Simulation summary

RPBE gives otavite (cadmium(II) carbonate) a K0 of 76 GPa. Measurements on it find a bulk modulus of 97 GPa (calcite structure, powder, 300 K, high-pressure energy-dispersive XRD).
AM05 predicts that paraelectric antimony sulfide iodide (space group Pnma) has a K0 of 6 GPa.
revTPSS predicts that Ti2CS MAX phase has a K0 of 188 GPa. As measured, it has a bulk modulus of 191 GPa (MAX phase).
BLYP, Reuss's bound, as under hydrostatic pressure gives Ba2YCu3O7 (space group Pmmm) a K0 of 82 GPa. Experiment gives it a bulk modulus of 70.8 GPa (295 K, bulk YBCO with microcracks).
r2SCAN+rVV10 gives rock-salt magnesia a K0 of 170 GPa. Measurements on MgO (Fm-3m) find a bulk modulus of 163 GPa (periclase).
PET-OMat, Reuss's bound at 300 K, on a structure that the potential relaxed and DFT didn't gives chalcopyrite copper aluminum sulfide (space group I-42d) a K0 of 80 GPa. Experiment gives it a bulk modulus of 94 GPa (chalcopyrite).
revPBE+D3 gives NaCl-type cerium monosulfide a K0 of 96 GPa. As measured, CeS (Fm-3m) has a bulk modulus of 82 GPa (static compression).
vdW-DF2 predicts that ferroelectric LN (space group R3c) has a K0 of 105 GPa. Experiment gives it a bulk modulus of 115.4 GPa (single crystal, 298 K, constant E, Reuss value from measured single-crystal elastic constants).